formula	space group	system	functional	remark	formation energy [eV per atom]	expt.
Bi1 O4 Sb1	Cmcm	-	PBEsol	doubtful: it includes the strain energy of another functional's geometry	-1.4	-
WMoS4	Pm	-	LDA	doubtful: it includes the strain energy of another functional's geometry	-1.1	-
TlSe-type KInS₂	-	-	r2SCAN	-	-1.2	-
Fe3 La1 Sn2	P6/mmm	-	PBE	-	0.0	-
N4 Sn3	P31c	-	PET-OMat-S+D3(BJ) (machine-learned potential)	-	0.2	-
Na2 Se2 Zn1	Ibam	-	PBE	-	-0.9	-
WMo2N3	P-6m2	-	PET-OMat-S (machine-learned potential)	-	-0.4	-
rhombohedral KNbO₃	-	initial structure: R3m	PBEsol	-	-2.6	KNbO3 (orthorhombic perovskite, Amm2): formation enthalpy -1336 kJ/mol (powder, 298 K, oxide melt solution calorimetry with thermochemical cycle)
ordered MoSe₁.₅Te₀.₅	Imm2	-	LDA	doubtful: it includes the strain energy of another functional's geometry	-0.6	-
I2 P2 Sb2 Zn1	R3m	-	rVV10	-	-0.1	-
TlGaPAs	Pmm2	-	PET-MAD-S 1.6 (machine-learned potential)	-	-0.1	-
Ge4 Si1 Sn1	P2₁	-	r2SCAN	-	0.0	-
Ga1 In2 N3	P3m1	-	WC	doubtful: it includes the strain energy of another functional's geometry	-0.3	-
K1 La1 O6 Zr2	I4̄2m	-	PBE	-	-3.2	-
Cd1 Mg1 S1 Se1	P3m1	-	PBEsol	-	-0.9	-
W3VSi8	C2/m	-	PBE	-	-0.3	-